Within r2SCAN+rVV10, a (100)-oriented film of O4RuW (~10 Å thick ({110} of the parent tetragonal lattice), outermost O replaced by S) is found to have a density of states within about 0.2 eV of the Fermi level of 0.223 states/eV per atom, a spin polarisation near the Fermi level of -9.46 % and a largest spin moment on one atom of 0.546 μB. Within PBE, Sn substituting for As in TaAs (I41md) (1 in 18) is found to have a substitution energy of 2.25 eV. trigonal C3Ge2Si4Sn (P3m1) was studied in GFN1-xTB (tight binding), where its bulk modulus equals 114 GPa. Sn on the Al site (site 4 of 4) in trigonal Al4SSe2Te (P3m1) ((0001) biaxial strain ε∥ = +0.75% (ordered-cell indexing), 6.25% Sn) was studied in B3LYP (remark: doubtful), where its net spin moment of the cell equals 0.500 μB and its largest spin moment on one atom equals 0.038 μB. Within r2SCAN, the orthorhombic N3NbTiZr(010) surface (Imm2) (d_slab = 8.8 Å) is found to have a density of states within about 0.2 eV of the Fermi level of 0.420 states/eV per atom. A nanosheet of hexagonal indium monosulfide (P63/mmc) (thickness 1 layer) was studied in HSE06@PBE, where its theoretical smallest direct gap equals 2.714 eV. Experimentally, bulk InS (Pnnm) has a smallest direct gap of 2.44 eV (single crystal, 300 K, optical measurements). Within HSE06, alpha-cristobalite SiO2 (P41212) is found to have a theoretical smallest direct gap of 7.397 eV. In experiments on SiO2 (P42/mnm), the optical gap is 8.75 eV (single crystal, 290 K, optical absorption threshold). Within LDA, Mg3Cd3SeTe5 (Cm) is found to have a mean electron effective mass of 0.11 electron masses. orthorhombic Ag3H4LiPd2 (Amm2) was studied in r2SCAN, where its volume equals 11.2 Å³ per atom. Within PBEsol, tetragonal ditungsten boride (I4/mcm) (biaxially strained by -2% in the (001) plane) is found to have a density of states within about 0.4 eV of the Fermi level of 0.547 states/eV per atom. Within r2SCAN, neutral interstitial H in trigonal AlAsIn2Sb2 (P3m1) (24-atom supercell, +2% in-plane biaxial strain, (0001)-oriented in the ordered crystal's frame) is found to have a theoretical gap between filled and empty levels of 0.000 eV. Within PBE+D4, the tetragonal ordered GaP0.6As0.4(100) surface (I-4m2) (d_slab = 7.9 Å) is found to have an electron affinity of 4.03 eV.